Calculated properties

Crystal	Space group	System	Theory	Remark	Result	measured
Li23Nb8O32	Cm, no. 8	-	r²SCAN	the magnetic order is undecided	largest atomic magnetic moment 0.45 μ_B; magnetization 0.02 T; E(lowest non-FM order) − E(FM) 0.0 meV per magnetic atom	-
AgTiNbO5	P21/m, no. 11	(011) surface plane, on: cation	r²SCAN	-	NH3 adsorption energy at a metal or metalloid cation site -1.05 eV	-
Na2H4TeO6 (sodium tellurate dihydrate)	C2/m, no. 12	scheme: MBD-FI, parts: layers	HSE06+TS (on r²SCAN+rVV10's structures)	unreliable with an alkali metal	exfoliation energy from HSE06 with the Tkatchenko–Scheffler correction 70.4 meV/Å^2	-
La3SbN	Pm-3m, no. 221	-	r²SCAN	-	cell volume per atom 26 Å³ per atom	-
LiBeGa4As5	I-4	-	HSEsol	-	calculated band-gap energy 1.6 eV	-
Ga5IrSi3O15	P21/m, no. 11	(001) surface plane	r²SCAN	-	ionization potential (IP) 6.4 eV	-
RaBa16Bi7In7UO48	P1, no. 1	-	r²SCANh	-	cell volume per atom 15 Å³ per atom	-
RbTlPdI4	Pmmm, no. 47	-	HSE	-	calculated band-gap energy 1.6 eV	-
alpha-strontium orthophosphate	R-3m, no. 166	-	HSE	-	ΔEf -3.0 eV atom⁻¹	formation enthalpy -985.4 kcal/mol (298 K)
Ga(NH2)F2	Cc, no. 9	-	vdW-DF3-opt2	-	ρ_calc 3.81 g cm⁻³; energy relative to the most stable decomposition products 25 meV/atom	-
HfSnS3	Pnma, no. 62	-	r²SCAN	-	cell volume per atom 25 Å³ per atom	volume 23.42 Å³/atom (diffraction)
orthorhombic bismuth chromite	-	-	r²SCAN+U	-	ΔEf -1.9 eV atom⁻¹	-
Na2FeAlO4	I-4, no. 82	neutral vacancy on the O sublattice, O-rich chemical potentials	r²SCAN+U	-	formation enthalpy 6.0 eV	-
Ca10NiCr9O36(O2)2	F222, no. 22	-	r²SCAN+U	-	ΔEf -2.3 eV atom⁻¹	-
FeCo2Ni2	Cmmm, no. 65	-	r²SCAN	-	net magnetic moment μ 1.6 μB/atom	-
Ni6RhZn3Ga2	P1, no. 1	-	r²SCAN	-	modulus of rigidity (G) 71 GPa; elastic modulus (E) 189 GPa	-
GaSe (gallium(II) selenide)	P-3m1, no. 164	-	r²SCAN+rVV10	-	cell volume per atom 25 Å³ per atom	GaSe (P63/mmc): volume 24.13 Å³/atom (diffraction)
TiSi2N4	P-3m1	-	r²SCAN+rVV10	-	modulus of rigidity (G) 97 GPa; elastic modulus (E) 233 GPa	-
SrTa2O6	P-31m	(0001) surface, against: SiC	HSE06, as a correction to r²SCAN	-	IP_HSE06 5.94 eV; HSE06 electron affinity -0.16 eV	-
Sr5Cu12GeSi6Se24	C2, no. 5	-	r²SCANh	-	calculated band-gap energy 2.0 eV	-
Ta3SiTe6	Pnma	-	r²SCAN+rVV10	-	ρ_calc 8.52 g cm⁻³; energy relative to the most stable decomposition products -1 meV/atom; cohesive energy 4.93 eV atom⁻¹; D(EF) 0.37 per eV per atom	-
Cs2Cd6Te7	P42nm, no. 102	-	r²SCAN+rVV10	-	modulus of rigidity (G) 6 GPa; elastic modulus (E) 17 GPa	-
Zr5AgHg2	I4/mcm, no. 140	-	r²SCAN	-	ρ_calc 9.25 g cm⁻³; energy relative to the most stable decomposition products 64 meV/atom; cohesive energy 4.16 eV atom⁻¹; D(EF) 0.72 per eV per atom	-
RbNd2PTe2	P-3m1, no. 164	-	HSE	4f levels left out	calculated band-gap energy 0.7 eV	-